AlSc5GaN7 (Cm, monoclinic) was studied in DFT-PBEsol, where its electron effective mass equals 0.30 m_e. Within PBE+D3(BJ), VPt2Se6 (C2/m, monoclinic) (-4.5% isotropic strain within the (001) plane) is found to have a lattice constant a of 18.20 Å, a lattice constant b of 3.494 Å, a lattice constant c of 5.488 Å, a density of 8.707 g/cm³, a mean distance to the nearest neighbour of 2.495 Å and a shortest distance from Pt to its first shell of neighbours of 2.493 Å. Within DFT-PBEsol, Zr2Ag (I4/mmm, tetragonal) (1.5 GPa) is found to have a lattice constant a of 3.185 Å, a lattice constant c of 12.00 Å, a density of 7.920 g/cm³, a mean distance to the nearest neighbour of 2.978 Å, a shortest distance from Zr to its first shell of neighbours of 2.978 Å and a longest distance from Zr to its first shell of neighbours of 3.185 Å. In experiments on Zr2Ag (I4/mmm) at ambient pressure, a = 3.246, c = 12.004 Å (diffraction). Sn4S4SeTe3 (R3m) was studied in PET-MAD-S 1.6 (machine-learned potential), where its lowest optical phonon at the zone centre (negative if imaginary) equals 46.83 cm⁻¹. Within PET-OMat-S (machine-learned potential), TaWO4 (I41md) (remark: doubtful: it relaxed to a cell whose proportions differ from the given one's by over 8%) is found to have a lowest optical phonon at the zone centre (negative if imaginary) of 89.03 cm⁻¹. B2 VFe was studied in DFT (LDA), where its volume equals 11.1 Å³/atom. In the lab, VFe (Pm-3m) shows a volume of 12.32 Å³/atom (diffraction). Co10B4CTe (I422, tetragonal) was studied in DFT-PBE, where its magnetic moment equals 0.23 μB/atom. FeCo2NiB4 (Pm) (at 8 GPa) was studied in DFT-PBE, where its lattice constant a equals 3.904 Å, its lattice constant b equals 3.028 Å, its lattice constant c equals 5.158 Å, its density equals 7.506 g/cm³, its mean distance to the nearest neighbour equals 1.946 Å and its shortest distance from Fe to its first shell of neighbours equals 2.071 Å. Within DFT-PBEsol, Cr3B4 (Immm, orthorhombic) (+1.5% isotropic strain within the (100) plane) is found to have a lattice constant a of 2.858 Å, a lattice constant b of 2.967 Å, a lattice constant c of 13.13 Å, a density of 5.941 g/cm³, a mean distance to the nearest neighbour of 1.931 Å and a shortest distance from B to its first shell of neighbours of 1.743 Å. In the lab, Cr3B4 (Immm) shows a = 2.952, b = 2.986, c = 13.02 Å (diffraction, on the paper's own axes). In the lab, unstrained Cr3B4 (Immm) shows a density of 5.76 g/cm³ (theoretical density). MoVSi (F-43m, cubic) was studied in MACE-MPA-0 (machine-learned potential), where its volume equals 16.4 Å³/atom. Cs2SnCdI6 (P4/m, tetragonal) (+1.5% isotropic strain within the (100) plane) was studied in GLLB-SC, where its calculated smallest direct gap equals 2.107 eV. Within DFT-r2SCAN, potassium hexafluoroplatinate (P-3m1, trigonal) (remark: without LO-TO splitting) is found to have a highest zone-center phonon of 594 cm-1. Cs2RbFe3F9 (R-3m, rhombohedral) was studied in PBE+U, where its magnetic moment equals 0.27 μB/atom. Within GW (G₀W₀@PBEsol), NaNbSe2 (P63/mmc, hexagonal) (+1.2% isotropic strain within the (0001) plane) is found to have a calculated band gap of 0.80 eV. InBNP (P3m1, trigonal) was studied in PET-OMat-S (machine-learned potential), where its volume equals 14.1 Å³/atom. laurite (ruthenium(IV) sulfide) was studied in DFT-r2SCAN, where its Poisson's ratio (Hill average) equals 0.209, its longitudinal speed of sound in a polycrystal equals 7.650 km/s, its transverse speed of sound in a polycrystal equals 4.638 km/s and its elastic Debye temperature equals 620.3 K.